Calculated properties

Formula & Space group & Case & Method & Remark & Result & experiment \\
\hline
Cu2ZnO4 & I41/a & biaxially strained by -1% in the (110) plane & PET-OMAD-S (machine-learned potential) & - & atomic volume 10.1 A^3/atom & - \\
ordered InTe0.5Se0.5 & R3m & - & PBE+D3(BJ) & doubtful: the gap is so narrow that the bands may be crossed or inverted & calculated lowest direct band-gap energy E_dir 0.103 eV & - \\
L12 AgPt3 & Pm-3m & - & SCAN & doubtful: it includes the strain energy of another functional's geometry & heat of formation 0.01 eV/atom & - \\
IrSi (iridium monosilicide) & P213 & - & DFT (PBE) & - & atomic volume 13.6 A^3/atom & IrSi (Pnma): volume = 13.99 Å³/atom (diffraction) \\
Fe4Ta2O9 & P-3c1 & - & DFT (PBE) & - & calculated bandgap energy 0.00 eV & - \\
wurtzite indium antimonide & P63mc & under +2.25% shear between [0001] and [11-20] & DFT (PBEsol) & - & strain-induced change in total energy 0.863 meV atom⁻¹; shearing stress 0.358 GPa & - \\
GeSn2C2 & R3m & - & r2SCAN+rVV10 & - & atomic volume 17.0 A^3/atom & - \\
CaNb5VO16 & Amm2 & - & PBE+U & - & heat of formation -2.94 eV/atom & - \\